DFT results

| Compound | Symmetry | Theory | Remark | net spin moment [μB per atom] | expt. |
|---|---|---|---|---|---|
| CaMgAg₄ | F-43m, no. 216 | r2SCAN | - | 0.00 | - |
| Sr3Cu2O6 | Cmmm | HSE06+D3 | - | 0.00 | - |
| vaterite-type GdBO₃ | C2/c, no. 15 | r2SCAN | the magnetic order is undecided | 0.00 | saturation moment per atom = 1.32 μB (powder, 2 K, magnetisation saturated in 9 T) |
| MgCoB₄ | P6/mmm, no. 191 | r2SCAN | - | 0.00 | - |
| theta-CuGa₂ | - | r2SCAN+rVV10 | - | 0.00 | - |
| Li2HgSiSe4 | I-4 | r2SCAN+rVV10 | - | 0.00 | - |
| BaZr₂N₃ | P-3m1, no. 164 | r2SCAN | - | 0.00 | - |
| Pb2SiAs | R-3m | optB86b-vdW | - | 0.00 | - |
| AgCd₂AlS₄ | I-42m, no. 121 | r2SCAN | - | 0.00 | - |
| SnTa₂O₆ | P-31m, no. 162 | r2SCAN+rVV10 | - | 0.00 | - |
| Li5Ni4GaTi2O12 | C2 | r2SCAN | - | 0.17 | - |
| Pd₂PtAl₆ | P4/mmm, no. 123 | r2SCAN | - | 0.00 | - |
| NH₄In₄IBr₄ | P2₁/m, no. 11 | r2SCAN+rVV10 | - | 0.00 | - |
| alpha-RuP₄ | - | r2SCAN | - | 0.00 | - |
| TaO(AsO₄) | Cmc2₁, no. 36 | r2SCAN | - | 0.00 | - |
| Ta₃WS₈ | Imm2, no. 44 | vdW-DF-cx | - | 0.00 | - |